Computed values

According to r2SCAN, Cu2LiSi [Fm-3m, No. 225] has a formation energy from the elements of -0.21 eV per atom. At the r2SCAN level, Lu4Hf3O12 [P-1] shows a Debye sound velocity of 3.29 km s⁻¹, a highest acoustic velocity v_max over all propagation directions of 5.87 km s⁻¹, a minimum acoustic velocity v_min over all propagation directions of 2.41 km s⁻¹, a characteristic acoustic impedance of the polycrystalline material of 54.2 MRayl and an amorphous limit of the lattice thermal conductivity at room temperature from the Cahill model of 1.02 W/m·K. According to r2SCAN, Tm4NiAl [F-43m] (remark: 4f moments left out) has a magnetic moment per atom of 0.00 Bohr magnetons per atom. According to HSE06, Lu2TeO6 [P42/mnm] has a formation energy from the elements of -2.54 eV per atom. According to G₀W₀@r2SCAN (with r2SCAN's spin-orbit coupling added), NaCl-type BaO has a calculated minimum direct band gap (G0W0+SOC) of 3.81 eV and a calculated offset of the smallest direct gap above the band gap in G0W0 with SOC of 0.00 eV. At the r2SCAN level, Zr3S [Cmcm, No. 63] shows an incompressibility of 123 GPa. At the r2SCAN level, the (132) surface of Hg2BeTe3 [Imm2] shows a γ_surf of 0.20 J m⁻². According to r2SCAN, Heusler SnAg2Li [Fm-3m, No. 225] has a root mean square Fermi velocity of 12.62 10⁵ m/s, a plasma energy along the a direction of 7.25 eV, an intraband plasma frequency for b-axis polarisation of 7.25 eV and a plasma frequency ω_p along c of 7.25 eV. According to r2SCAN+rVV10, CdHgTeS [R3m, No. 160] has an incompressibility of 50 GPa. At the HSE06 level, Sr3SbN [P63/mmc, No. 194] shows a calculated minimum direct energy gap of 1.52 eV. In experiments on Sr3SbN (Pm-3m), the optical gap is 1.15 eV (at an unstated temperature, by diffuse reflectance, on a powder). According to MPB, on r2SCAN with the gap of HSE06, W3Mg2Cs2O12 [P213, No. 198] has a minimum center-to-center spacing of two waveguides at a wavelength of 450 nm of 1100 nm. According to r2SCAN, Nb2SrKO6F [Imma, No. 74] has an incompressibility of 145 GPa.